First-principles data

compound & space group & case & method & result & expt. \\
\hline
Ca1 Cu1 Ni1 Te3 & No. 143 & - & r2SCAN & maximum on-site magnetic moment 0.52 Bohr magnetons; magnetization 0.02 T; unsigned degree of spin polarisation at E_F 20 % & - \\
Zr2TiMo5N3 & P4/mmm & - & r2SCAN & theoretical VBM–CBM gap 0.00 eV & - \\
Cr2 Cs1 Fe2 O18 P2 Rb1 Tl2 V2 & No. 11 & - & r²SCAN+U & average volume per atom 15.0 A^3/atom & - \\
Ir1 O6 Ru1 Te1 & No. 102 & - & r²SCAN+rVV10 & density 8.45 g/cc; E_compound − E_competing phases 111 meV/atom; cohesive energy E_c 4.78 eV/atom; DOS at E_F 0.37 per eV per atom & - \\
Ir3 Mo1 O8 & No. 71 & - & r2SCAN & theoretical VBM–CBM gap 0.00 eV & - \\
Ga2 O2 Zn1 & No. 14 & - & r2SCAN & formation energy -1.36 eV/atom & - \\
B6 Ce1 Fe1 Mn1 & No. 12 & - & r2SCAN & rigidity modulus 193.6 GPa; Young modulus 442 GPa & - \\
Al1 La1 Si2 & No. 164 & - & derived from the RPA on the volume (on r²SCAN's orbitals) & RPA mass density 4.28 g/cc & - \\
O2 P2 Te1 & No. 1 & - & r²SCAN+rVV10 & density 3.85 g/cc; E_compound − E_competing phases 67 meV/atom; cohesive energy E_c 4.20 eV/atom; DOS at E_F 0.05 per eV per atom & - \\
BiOF & I41md & - & r2SCAN & E_compound − E_competing phases 226 meV/atom & - \\
Ba2 In2 N4 Sn1 & No. 15 & nonmagnetic calculation & r2SCAN & formation energy -0.22 eV/atom & - \\
V2O5 & C2/m & - & r²SCAN+rVV10 & total magnetic moment per atom 0.00 Bohr magnetons per atom & - \\
Mn3 O5 Y1 & No. 156 & - & r2SCAN & maximum on-site magnetic moment 3.93 Bohr magnetons; magnetization 0.00 T & - \\
F1 Mn1 & No. 166 & - & HSE06 & maximum on-site magnetic moment 4.10 Bohr magnetons; magnetization 0.00 T & - \\
Al1 Mn1 Si2 & No. 62 & - & r2SCAN & theoretical VBM–CBM gap 0.00 eV & - \\
Fe4O5 & Cmcm & - & r²SCAN+U & compression modulus 189 GPa & bulk modulus = 185.7 GPa (high-pressure Fe4O5, X-ray diffraction under compression) \\